Crystal; Space group; System; experiment; Method; Remark; Result
barium titanium lead oxide (Ba2TiPbO6); Amm2, no. 38; +0.75% biaxial strain in the (001) plane; -; r²SCAN; -; "lattice constant a 8.238 Å; lattice constant b 5.995 Å; lattice constant c 5.976 Å; density 7.040 g/cm³; mean distance to the nearest neighbour 2.138 Å; shortest distance from Ti to its first shell of neighbours 1.842 Å"
iron lead tantalum oxide (FePb2TaO6); Fm-3m, no. 225; +2% biaxial strain in the (111) plane; -; GGA-PBEsol; -; "lattice constant a 8.041 Å; density 9.553 g/cm³; mean distance to the nearest neighbour 2.158 Å; shortest distance from Pb to its first shell of neighbours 2.798 Å; longest distance from Pb to its first shell of neighbours 2.877 Å; strain normal to the (111) plane -1.644 %"
indium vanadium selenide (InVSe4); P3m1, no. 156; spins ferromagnetic; -; PBE+D3(BJ); -; "lattice constant a 3.494 Å; lattice constant c 24.43 Å; density 6.192 g/cm³; mean distance to the nearest neighbour 2.627 Å"
ordered Hf0.5Zr0.25Ti0.25O2; P-42m, no. 111; -1% biaxial strain in the (001) plane; -; LDA; -; "lattice constant a 4.936 Å; lattice constant c 5.035 Å; density 8.448 g/cm³; mean distance to the nearest neighbour 1.968 Å; shortest distance from Ti to its first shell of neighbours 1.849 Å; longest distance from Ti to its first shell of neighbours 1.849 Å"
CrZn2Te3; Imm2; at 6 GPa; -; GGA-PBE; -; "lattice constant a 4.137 Å; lattice constant b 12.65 Å; lattice constant c 6.135 Å; density 5.853 g/cm³; mean distance to the nearest neighbour 2.583 Å; shortest distance from Te to its first shell of neighbours 2.574 Å"
TiO2-II; -; +1.6% uniaxial strain along [001]; "TiO2 (Pbcn): a = 4.531, b = 5.501, c = 4.906 Å (powder, on the paper's own axes); unstrained TiO2 (srilankite, Pbcn): density = 4.37 g/cm³"; GGA-PBE; -; "lattice constant a 4.553 Å; lattice constant b 5.553 Å; lattice constant c 5.010 Å; density 4.188 g/cm³; mean distance to the nearest neighbour 1.884 Å; shortest distance from Ti to its first shell of neighbours 1.884 Å"
Ti-Co-Cu compound TiCoCu2; Pmmm, no. 47; -; -; GGA-PBE; -; "lattice constant a 2.592 Å; lattice constant b 3.941 Å; lattice constant c 4.898 Å; density 7.762 g/cm³; mean distance to the nearest neighbour 2.403 Å; shortest distance from Co to its first shell of neighbours 2.449 Å"
W-Ni-Cu-Al compound W2NiCuAl4; P4/mmm, no. 123; -0.8% biaxial strain in the (001) plane; -; GGA-PBEsol; -; "lattice constant a 3.776 Å; lattice constant c 7.726 Å; density 9.013 g/cm³; mean distance to the nearest neighbour 2.670 Å; shortest distance from Ni to its first shell of neighbours 2.670 Å; longest distance from Ni to its first shell of neighbours 2.682 Å"
lithium titanium oxide (LiTiO2); R3m, no. 160; -; LiTiO2 (Fm-3m): density = 3.8 g/cm³ (powder, cubic, disordered Li and Ti); GGA-PBE; -; "lattice constant a 2.898 Å; lattice constant c 15.65 Å; density 3.799 g/cm³; mean distance to the nearest neighbour 2.069 Å"
Ag3Zn3Sn2; Pmm2; -; -; GGA-PBE; -; "lattice constant a 4.496 Å; lattice constant b 5.966 Å; lattice constant c 5.816 Å; density 8.061 g/cm³; mean distance to the nearest neighbour 2.834 Å"
strontium tin titanium oxide (SrSnTi2O6); P4/mmm, no. 123; -; -; GGA-PBEsol; -; "lattice constant a 3.901 Å; lattice constant c 7.808 Å; density 5.563 g/cm³; mean distance to the nearest neighbour 2.110 Å; shortest distance from Sr to its first shell of neighbours 2.743 Å; longest distance from Sr to its first shell of neighbours 2.758 Å"
La-Mn-Au compound LaMnAu2; P4/mmm, no. 123; -1% biaxial strain in the (001) plane; -; GGA-PBEsol; -; "lattice constant a 3.299 Å; lattice constant c 7.298 Å; density 12.29 g/cm³; mean distance to the nearest neighbour 2.861 Å; shortest distance from Mn to its first shell of neighbours 2.747 Å; longest distance from Mn to its first shell of neighbours 2.747 Å"
Ga8Se5S3; Cm; -; -; r2SCAN+D3(BJ); -; "lattice constant a 32.31 Å; lattice constant b 3.689 Å; lattice constant c 6.383 Å; density 4.664 g/cm³; mean distance to the nearest neighbour 2.385 Å; β of the conventional cell 101.1 °"
Li2PNO2; Cmc21; -; a = 9.069, b = 5.4, c = 4.686 Å (powder X-ray diffraction, on the paper's own axes); GGA-PBEsol; -; "lattice constant a 9.031 Å; lattice constant b 5.399 Å; lattice constant c 4.702 Å; density 2.632 g/cm³; mean distance to the nearest neighbour 1.701 Å; shortest distance from P to its first shell of neighbours 1.558 Å"
Ru-Rh compound Ru3Rh; P-6m2, no. 187; -0.5% biaxial strain in the (0001) plane; -; GGA-PBE; -; "lattice constant a 2.709 Å; lattice constant c 8.655 Å; density 12.26 g/cm³; mean distance to the nearest neighbour 2.651 Å; shortest distance from Rh to its first shell of neighbours 2.708 Å; longest distance from Rh to its first shell of neighbours 2.709 Å"
trigonal Te; -; -; a = 4.457, c = 5.929 Å (diffraction), density = 6.24 g/cm³ (hexagonal (trigonal symmetry), 298 K); GGA-PBEsol; -; "lattice constant a 4.314 Å; lattice constant c 5.962 Å; density 6.616 g/cm³; mean distance to the nearest neighbour 2.912 Å"
Cd4SSe2Te; Pm; -0.75% uniaxial strain along [010]; -; GGA-PBE; -; "lattice constant a 7.215 Å; lattice constant b 4.381 Å; lattice constant c 7.665 Å; density 5.259 g/cm³; mean distance to the nearest neighbour 2.648 Å; shortest distance from Te to its first shell of neighbours 2.800 Å"
WMo2; Fmmm; -0.75% biaxial strain in the (001) plane; -; GGA-PBE; -; "lattice constant a 3.146 Å; lattice constant b 4.448 Å; lattice constant c 13.55 Å; density 13.16 g/cm³; mean distance to the nearest neighbour 2.724 Å; shortest distance from W to its first shell of neighbours 2.724 Å"
gallium niobium selenide (GaNbSe4); P2/m, no. 10; +0.8% biaxial strain in the (100) plane; -; PBE+D3(BJ); -; "lattice constant a 5.753 Å; lattice constant b 3.534 Å; lattice constant c 6.565 Å; density 5.956 g/cm³; mean distance to the nearest neighbour 2.561 Å; shortest distance from Ga to its first shell of neighbours 2.537 Å"
Ti3W9Al4; C2; +0.8% biaxial strain in the (001) plane; -; GGA-PBE; -; "lattice constant a 7.140 Å; lattice constant b 7.161 Å; lattice constant c 9.946 Å; density 12.45 g/cm³; mean distance to the nearest neighbour 2.569 Å; shortest distance from Ti to its first shell of neighbours 2.452 Å"
Mn-Fe-Co compound MnFeCo; I4mm, no. 107; -; -; GGA-PBE; doubtful; "lattice constant a 2.464 Å; lattice constant c 10.67 Å; density 8.697 g/cm³; mean distance to the nearest neighbour 2.461 Å"
zinc-blende ZnSe; F-43m; -; a = 5.668 Å (cubic, 300 K), density = 5.27 g/cm³ (Irtran 4); GGA-PBEsol; -; "lattice constant a 5.638 Å; density 5.350 g/cm³; mean distance to the nearest neighbour 2.441 Å; shortest distance from Se to its first shell of neighbours 2.441 Å; longest distance from Se to its first shell of neighbours 2.441 Å"
ordered Mg0.25Cd0.25Zn0.5O; Pm, no. 6; -1% uniaxial strain along [001]; -; LDA; -; "lattice constant a 5.309 Å; lattice constant b 3.287 Å; lattice constant c 11.37 Å; density 5.547 g/cm³; mean distance to the nearest neighbour 1.969 Å; shortest distance from Cd to its first shell of neighbours 2.131 Å"
HfZrCu2Si4; P4mm; -2% biaxial strain in the (001) plane; -; GGA-PBE; -; "lattice constant a 3.626 Å; lattice constant c 9.219 Å; density 6.975 g/cm³; mean distance to the nearest neighbour 2.524 Å; shortest distance from Hf to its first shell of neighbours 2.704 Å; longest distance from Hf to its first shell of neighbours 3.046 Å"